DFT results

orthorhombic AuSbSSe (Amm2), external pressure of 0.5 GPa by PBEsol -> D(E) averaged from about 0.2 eV below to about 0.2 eV above EF 0.240 states/eV per atom, average vF 8.128 10⁵ m/s
TiCoSi (Pnma) by WC -> E_form -0.88 eV per atom
tetragonal Fe₅Co₄Ni (P4/mmm) by LDA -> D(E) averaged from about 0.2 eV below to about 0.2 eV above EF 1.082 states/eV per atom, spin polarisation in the vicinity of the Fermi level -68.24 %, highest spin magnetic moment among all atomic sites 2.636 μB
rhombohedral Mn₂ZrPbO₆ (R3) by MACE-MPA-0 (machine-learned potential) (remark: without LO-TO splitting) -> maximum zone-center phonon frequency (no LO-TO splitting) 557 cm-1
orthorhombic CO₂ (Ima2) by PBE+D3 (remark: doubtful: it includes the strain energy of another functional's geometry) -> E_form -0.85 eV per atom
monoclinic Mo₃VS₇Se (Cm), external pressure of 4 GPa by PBE+D3(BJ) -> atomic volume 16.3 A^3/atom
trigonal MgCdPI (P3m1), -1% (0001) biaxial strain by LDA -> atomic volume 28.9 A^3/atom
SnBiSbS4, sheet by PBE -> lowest zone-centre optic mode frequency (negative when imaginary) 28.11 cm-1
cubic SrTiO3 (Pm-3m), -1.2% uniaxial strain along [111] by PET-OMat-S (machine-learned potential) -> atomic volume 12.2 A^3/atom [observed: unstrained SrTiO3 (Pm-3m): volume = 11.91 Å³/atom (diffraction)]
antiperovskite Cr3GaN (Pm-3m), +2% biaxial strain in the (001) plane by LDA -> D(E) averaged from about 0.2 eV below to about 0.2 eV above EF 1.048 states/eV per atom
orthorhombic CsMnTlF₆ (Imma) by r2SCAN -> net magnetization 0.00 μB per atom
tetragonal Na₂Y₂V₃O₁₀ (I4/mmm) by PBE+U -> E_form -2.81 eV per atom